Formula; Symmetry; Case; experiment; Functional; Remark; Maximum zone-center phonon frequency (no LO-TO splitting) [cm⁻¹]
Sb2SSeTe; -; two-dimensional crystal, under an in-plane biaxial strain of +4.5%; -; PBE; without LO-TO splitting; 202
gallium aluminum phosphide (GaAlP2); R3m; ε_biax = -3% in the (0001) plane; -; PBE; without LO-TO splitting; 461
Li3Au; Fm-3m; -; -; PW91; without LO-TO splitting; 362
lithium gallium oxide (Li3GaO3); R32; -; -; MACE-MPA-0 (machine-learned potential); without LO-TO splitting; 699
calcium magnesium titanium phosphide (CaMgTi2P4); P4/mmm; -; -; MACE-MPA-0 (machine-learned potential); without LO-TO splitting; 422
mercury lead sulfide (HgPbS2); P4/mmm; -; -; PBEsol; without LO-TO splitting; 195
Li5PS4Cl2; Amm2; -; -; PBEsol; without LO-TO splitting; 541
InAl3O6; Cm; -; -; MACE-MPA-0 (machine-learned potential); without LO-TO splitting; 800
cesium rubidium iodide (CsRbI2); P4/mmm; -; -; PBE+D3(BJ); without LO-TO splitting; 76
zinc-blende ScN; -; -; ScN (Fm-3m): highest zone-centre phonon = 340.7 cm⁻¹ (film, spectroscopic ellipsometry); PBEsol; without LO-TO splitting; 502
Na-In-Pb compound Na2InPb; F-43m; -; -; PBEsol; without LO-TO splitting; 153
hexagonal ZnSe; -; -; ZnSe (zinc blende, F-43m): highest zone-centre phonon = 205 cm⁻¹ (powder, 300 K, Raman scattering); PET-OMAD-S (machine-learned potential); without LO-TO splitting; 214
Cd2STe; P-4m2; ε_biax = +1% in the (110) plane; -; Stillinger-Weber (force field); without LO-TO splitting; 359
anti-CdCl2-type Cs2O; R-3m; -; -; PBEsol; without LO-TO splitting; 289
indium aluminum arsenide (In2AlAs3); P-3m1; -; -; PET-OMat-S (machine-learned potential); without LO-TO splitting; 250
VSeTe; -; two-dimensional crystal; -; MACE-MPA-0 (machine-learned potential); without LO-TO splitting; 276
titanium silicide (TiSi); Cmmm; 2.5 GPa; -; PBEsol; without LO-TO splitting; 375
lutetium palladium germanide (LuPdGe); P6_3mc; -; -; PET-MAD-S 1.6 (machine-learned potential); without LO-TO splitting; 201
lithium gallium selenide (LiGaSe2); R3m; shear strain of +1.2% between the [1-100] and [0001] directions; -; PET-OMAD-S (machine-learned potential); without LO-TO splitting; 433
Al3P2As; P3m1; -; -; PET-OMAD-S (machine-learned potential); without LO-TO splitting; 428
titanium niobium oxide (TiNbO4); P-4m2; -; -; SevenNet-0 (machine-learned potential); without LO-TO splitting; 553
Zn6SSe5; Cm; -; -; Stillinger-Weber (force field); without LO-TO splitting; 432
hafnium tin titanium oxide (HfSn2TiO8); C2/m; -; -; SevenNet-l3i5 (machine-learned potential); without LO-TO splitting; 734
AlOCl; Pmmn; -1% axial strain in the [100] direction; -; PBE+D3(BJ); without LO-TO splitting; 791
zirconium sulfide (ZrS2); -; two-dimensional crystal, uniaxial strain of +1.5% parallel to the shortest primitive vector; -; WC; without LO-TO splitting; 337
indium gallium aluminum oxide (In2GaAlO6); R3; -; -; SevenNet-l3i5 (machine-learned potential); without LO-TO splitting; 635
copper silver chloride (CuAgCl2); P-4m2; 1 GPa; -; PBEsol; without LO-TO splitting; 250
magnesium zinc oxide (MgZnO2); I-42d; (100)-plane biaxial strain: +1%, cell clamped out of plane; -; PBEsol; without LO-TO splitting; 527
R8 Si; -; ε_biax = +2% in the (0001) plane; unstrained Si (diamond, Fd-3m): highest zone-centre phonon = 520.2 cm⁻¹ (single crystal, 298 K, Raman scattering); PBE; without LO-TO splitting; 446
BN; P-6m2; -; BN (hexagonal, P63/mmc): highest zone-centre phonon = 1370 cm⁻¹ (Lorentz oscillator parameters from literature infrared data); optB88-vdW; without LO-TO splitting; 1339
Li5AgCl6; P-3m1; -; -; PET-MAD-S 1.6 (machine-learned potential); without LO-TO splitting; 398
rutile MgF2; -; +0.8% axial strain in the [110] direction; unstrained MgF2 (rutile, P42/mnm): highest zone-centre phonon = 511.2 cm⁻¹ (single crystal, 300 K, Raman spectroscopy); PBE; without LO-TO splitting; 489